Computed values

ordered InSe₀.₂₅S₀.₇₅ (Cm), (100) in-plane biaxial strain of +1% / rVV10 / volume per atom: 28.7 Å3/atom
CdZn5S4Se2 (P3m1), at 0.5 GPa / PBEsol (remark: without LO-TO splitting) / highest Γ-point phonon frequency: 341 cm-1
Ir₂Ni (Immm) / HISS+SOC / DOS within ~0.2 eV of EF: 0.755 states/eV per atom / average band velocity magnitude at EF: 4.426 10⁵ m/s
Na₃MnH₆ (R3̄) / PET-OMat-S (machine-learned potential) (remark: without LO-TO splitting) / highest Γ-point phonon frequency: 1789 cm-1
TiSSe (Pnma) / PET-OMAD-S (machine-learned potential) / volume per atom: 20.0 Å3/atom
TaMo₄ (I4/m), +3.6% (001) biaxial strain, out-of-plane dimension fixed / PBEsol (remark: without LO-TO splitting) / highest Γ-point phonon frequency: 227 cm-1
Zn₆Te₅S (Cm), (001) in-plane biaxial strain of +2% / HSE06+D3(BJ) / frequency of the lowest Γ-point optical mode (negative values denote imaginary frequencies): 41.30 cm-1
Mg2Cu3S4Te (R3m), -3% uniaxial strain along [0001] / r²SCAN-L / calculated band gap: 0.00 eV
Fe₃Ge (Pm3̄m), under uniaxial strain of -3% in the [111] direction / LDA / DOS within ~0.2 eV of EF: 1.296 states/eV per atom / average band velocity magnitude at EF: 1.710 10⁵ m/s / spin polarization P close to the Fermi level: -40.50 % / maximum atom-resolved spin moment: 1.802 μB / energy relative to the unstrained structure: 7.943 meV/atom / uniaxial stress (+ tensile, − compressive): -7.352 GPa [lab value: unstrained Fe3Ge (Pm-3m): ordered moment 2.2 μB (for Fe, magnetization and Mossbauer spectroscopy)]
Y3PtGa3Si2 (P-62m) / SOGGA / volume per atom: 18.5 Å3/atom
TiPt4Al (Cmmm), +3% biaxial strain in the (001) plane / HSE06 / volume per atom: 15.2 Å3/atom
KLaS₂ (R3̄m) / MACE-MPA-0 (machine-learned potential) / volume per atom: 29.5 Å3/atom [lab value: volume 28.79 Å³/atom (300 K, diffraction)]